Task: estimate the PBE0 result for neutral strontium on the barium site in Ba2SrP2O8 [R-3m] (calculated in a cell of 26 atoms).
Answer: calculated maximum bandgap in the neighbourhood of the Fermi energy 8.097 eV and calculated highest occupied to lowest unoccupied eigenvalue gap 8.097 eV

Task: estimate the HSE06@PBE result for Au substituting for Mg (site 2 of 2) in high-temperature clinoenstatite (MgSiO3) [C2/c] (1 in 8).
Answer: calculated maximum bandgap in the neighbourhood of the Fermi energy 2.142 eV, calculated highest occupied to lowest unoccupied eigenvalue gap 2.095 eV, total spin moment m_s of the cell 1 μ_B and highest spin moment of any atom 0.544 μ_B
Measurements on undoped MgSiO3 (enstatite, Pbca) find a band gap of 8.8 eV (300 K, normal-incidence specular reflectance).

Q: What does HSE give for a nitrogen substitutional on oxygen in Ba2ZrTiO6 [Fm-3m] (dopant: N, 16.7%)?
A: The calculated maximum bandgap in the neighbourhood of the Fermi energy is 1.499 eV, the calculated highest occupied to lowest unoccupied eigenvalue gap is 0.000 eV, the total spin moment m_s of the cell is 1 μ_B and the highest spin moment of any atom is 0.711 μ_B.
When undoped Ba2ZrTiO6 (alloy, Pm-3m) is measured, the band gap is 3.3 eV (diffuse reflectance).

Task: estimate the HSE result for a phosphorus substitutional on selenium (site 5 of 6) in Ga2Al2Se3S [P3m1] (1 out of 18).
Answer: calculated maximum bandgap in the neighbourhood of the Fermi energy 0.858 eV and calculated highest occupied to lowest unoccupied eigenvalue gap 0.000 eV

Q: What does RPBE give for A-type lanthana (biaxially strained by -1% in the (0001) plane)?
A: The calculated maximum bandgap in the neighbourhood of the Fermi energy is 3.935 eV and the calculated highest occupied to lowest unoccupied eigenvalue gap is 3.935 eV.
As measured, unstrained La2O3 (P-3m1) has a band gap of 6.0 eV (indirect, approximate).

Q: What does GGA-PBEsol give for a neutral Ga vacancy in ZnGa2S2Se2 [Cmm2] (28-atom cell)?
A: The calculated maximum bandgap in the neighbourhood of the Fermi energy is 0.591 eV and the calculated highest occupied to lowest unoccupied eigenvalue gap is 0.000 eV.

Q: What does SCAN give for neutral selenium on the tellurium site (site 1 of 2) in Ga2TeSe [P3m1] (calculated in a cell of 32 atoms)?
A: The calculated maximum bandgap in the neighbourhood of the Fermi energy is 0.583 eV and the calculated highest occupied to lowest unoccupied eigenvalue gap is 0.583 eV.
Experimentally, GaTe0.5Se0.5 (alloy, monoclinic, C2/m) has a band gap of 1.8 eV (nanostructure, photoluminescence).

Task: estimate the HSE06@PBE result for a neutral tellurium vacancy in Cd4Te3Se [R3m] (-3% biaxial strain in the (111) plane, 32-atom supercell).
Answer: calculated maximum bandgap in the neighbourhood of the Fermi energy 1.920 eV and calculated highest occupied to lowest unoccupied eigenvalue gap 1.920 eV

Task: estimate the GGA-PBE result for a neutral boron vacancy in w-boron nitride [P63mc] (calculated in a cell of 48 atoms).
Answer: calculated maximum bandgap in the neighbourhood of the Fermi energy 4.586 eV and calculated highest occupied to lowest unoccupied eigenvalue gap 0.467 eV
Measurements on undoped BN (hexagonal, P63/mmc) find a band gap of 6.4 eV (approximate).

Q: What does r²SCAN give for a vanadium substitutional on titanium (4-fold site) in zirconium titanate [Cm] (dopant: V, 25%)?
A: The calculated maximum bandgap in the neighbourhood of the Fermi energy is 1.617 eV and the calculated highest occupied to lowest unoccupied eigenvalue gap is 1.233 eV.
In experiments on undoped ZrTiO4 (alloy, Pbcn), the band gap is 3.65 eV (diffuse reflectance at room temperature).

Task: estimate the HSE06@PBE result for a tin substitutional on boron in cristobalite-like boron phosphate (1 out of 8).
Answer: calculated maximum bandgap in the neighbourhood of the Fermi energy 4.175 eV, calculated highest occupied to lowest unoccupied eigenvalue gap 1.399 eV, total spin moment m_s of the cell 1 μ_B and highest spin moment of any atom 0.271 μ_B

Q: What does LDA give for Cd2SnGeO6 [R3]?
A: The calculated maximum bandgap in the neighbourhood of the Fermi energy is 0.551 eV and the calculated highest occupied to lowest unoccupied eigenvalue gap is 0.551 eV.

Q: What does PBEsol0 give for a titanium substitutional on aluminum (next to 1 As and 3 P) in GaAl3P2As2 [P1] (1 out of 12) (remark: doubtful)?
A: The calculated maximum bandgap in the neighbourhood of the Fermi energy is 2.362 eV.

Task: estimate the WC result for CuPt-ordered Ga2PAs [R3m].
Answer: calculated maximum bandgap in the neighbourhood of the Fermi energy 0.847 eV and calculated highest occupied to lowest unoccupied eigenvalue gap 0.847 eV
Measurements on Ga2PAs (alloy, F-43m) find a band gap of 2.0 eV (300 K).

Task: estimate the r2SCAN+D3(BJ) result for a neutral Se-on-Ga antisite (site 2 of 2) in γ-GaSe [R3m] (28-atom cell).
Answer: calculated maximum bandgap in the neighbourhood of the Fermi energy 0.872 eV and calculated highest occupied to lowest unoccupied eigenvalue gap 0.000 eV
Experimentally, undoped GaSe (R3m) has a band gap of 2.0 eV.

Q: What does GGA-PBEsol give for GaSc5N6 [P-6m2]?
A: The calculated maximum bandgap in the neighbourhood of the Fermi energy is 0.927 eV and the calculated highest occupied to lowest unoccupied eigenvalue gap is 0.927 eV.

Task: estimate the r2SCAN+D3(BJ) result for Ga2SeS [P-6m2].
Answer: calculated maximum bandgap in the neighbourhood of the Fermi energy 1.679 eV and calculated highest occupied to lowest unoccupied eigenvalue gap 1.679 eV

Task: estimate the r2SCAN0 result for a neutral sulfur vacancy in CuAlSSe [Cm] (biaxial ε_∥ = -2.25%, (11-20) plane in the ordered lattice's basis, cell size 36 atoms).
Answer: calculated maximum bandgap in the neighbourhood of the Fermi energy 2.460 eV and calculated highest occupied to lowest unoccupied eigenvalue gap 2.460 eV

Task: estimate the HSE06@PBE result for GaAl2N3 [P3m1] (biaxially strained by +2% in the (0001) plane ({111} in cubic notation)).
Answer: calculated maximum bandgap in the neighbourhood of the Fermi energy 3.941 eV and calculated highest occupied to lowest unoccupied eigenvalue gap 3.941 eV
Experiment gives GaAl2N3 (alloy, P63mc) a band gap of 4.87 eV (film, optical transmittance and reflectance).

Q: What does HSEsol give for a neutral chlorine vacancy in potassium tetrachloropalladate [P4/mmm] (+0.75% biaxial strain in the (001) plane, 28-atom supercell) (remark: doubtful)?
A: The calculated maximum bandgap in the neighbourhood of the Fermi energy is 1.845 eV.
When undoped K2PdCl4 (P4/mmm) is measured, the optical gap is 1.83 eV (single crystal, 8 K, optical absorption).

Q: What does PBE0 give for ScIn2GaO6 [R3]?
A: The calculated maximum bandgap in the neighbourhood of the Fermi energy is 4.457 eV and the calculated highest occupied to lowest unoccupied eigenvalue gap is 4.457 eV.

Task: estimate the PBEsol0 result for a neutral selenium vacancy (3-fold site) in Sb4Se3Te3 [P-1] (calculated in a cell of 30 atoms).
Answer: calculated maximum bandgap in the neighbourhood of the Fermi energy 1.066 eV and calculated highest occupied to lowest unoccupied eigenvalue gap 1.066 eV
In the lab, undoped Sb2Se1.5Te1.5 (alloy) shows an optical gap of 0.09 eV (optical properties).

Q: What does r²SCAN give for SnGe4STe4 [Cm]?
A: The calculated maximum bandgap in the neighbourhood of the Fermi energy is 0.495 eV and the calculated highest occupied to lowest unoccupied eigenvalue gap is 0.495 eV.

Task: estimate the r2SCAN0 result for a bismuth substitutional on arsenic (site 2 of 3) in Al2PAs [Pm] (1 out of 12).
Answer: calculated maximum bandgap in the neighbourhood of the Fermi energy 2.699 eV and calculated highest occupied to lowest unoccupied eigenvalue gap 2.699 eV

Task: estimate the r²SCAN result for a zinc substitutional on gallium in ScInGaN3 [P3m1] (1 out of 4) (remark: doubtful: the moment doesn't fit the electron count, so bands are partly filled on this k-mesh).
Answer: calculated maximum bandgap in the neighbourhood of the Fermi energy 1.886 eV and calculated highest occupied to lowest unoccupied eigenvalue gap 0.000 eV

Q: What does GGA-PBE give for a neutral Se vacancy in WMoS2Se2 [P-6m2] (under -1.5% of biaxial strain in the (0001) plane (on the ordered crystal's own axes), 24-atom cell)?
A: The calculated maximum bandgap in the neighbourhood of the Fermi energy is 0.384 eV and the calculated highest occupied to lowest unoccupied eigenvalue gap is 0.384 eV.
Measurements on WMoS2Se2 (alloy, P63/mmc) find an optical gap of 1.74 eV (nanostructure, UV-Vis absorbance).

Task: estimate the TPSS result for neutral zinc on the tin site in spinel zinc orthostannate (calculated in a cell of 28 atoms) (remark: doubtful).
Answer: calculated maximum bandgap in the neighbourhood of the Fermi energy 0.644 eV

Q: What does LDA give for a neutral fluorine vacancy in H4NF-I (calculated in a cell of 36 atoms) (remark: doubtful: the moment doesn't fit the electron count, so bands are partly filled on this k-mesh)?
A: The calculated maximum bandgap in the neighbourhood of the Fermi energy is 4.893 eV and the calculated highest occupied to lowest unoccupied eigenvalue gap is 0.000 eV.

Task: estimate the HSE06@PBE result for SnSi3 [R3].
Answer: calculated maximum bandgap in the neighbourhood of the Fermi energy 0.812 eV and calculated highest occupied to lowest unoccupied eigenvalue gap 0.812 eV

Q: What does GGA-PBE give for a neutral Ge vacancy in GeSi3 [R3m] (under +1.5% of biaxial strain in the (0001) plane ({111} on the underlying cubic axes), 28-atom cell)?
A: The calculated maximum bandgap in the neighbourhood of the Fermi energy is 0.503 eV and the calculated highest occupied to lowest unoccupied eigenvalue gap is 0.000 eV.

Task: estimate the HSE06@PBE result for neutral interstitial silicon in Zr2GeSiO8 [I-4] (calculated in a cell of 24 atoms).
Answer: calculated maximum bandgap in the neighbourhood of the Fermi energy 2.475 eV and calculated highest occupied to lowest unoccupied eigenvalue gap 2.475 eV

Q: What does r²SCAN give for indium monotelluride [P63/mmc]?
A: The calculated maximum bandgap in the neighbourhood of the Fermi energy is 0.508 eV and the calculated highest occupied to lowest unoccupied eigenvalue gap is 0.508 eV.
Experiment gives InTe (P63/mmc) a band gap of 1.8 eV (film, 2 layers, scanning tunnelling spectroscopy).